Formula, Symmetry, Case, Method, Remark, net magnetic moment μ [Bohr magnetons per atom], experiment
M'-type gadolinium orthotantalate, -, -, M06-SX, -, 1.17, "GdTaO4 (C2/c): saturation moment per atom 1.147 μB (powder, saturating magnetisation at 2 K and 9 T)"
Co4N, Pm-3m, +1% uniaxial strain along [111], rSCAN, -, 1.34, -
Fe5Al4Si, P4/mmm, -1.5% biaxial strain in the (110) plane, GGA-PBEsol, -, 0.24, -
Ni2Fe3 intermetallic, "Immm, No. 71", -, r²SCAN, doubtful: it relaxed to a cell whose proportions differ from the given one's by over 8%, 2.03, "Fe0.6Ni0.4 (alloy, Fm-3m): saturation moment per atom 1.8 μB (experimental value quoted from Swartzendruber et al.)"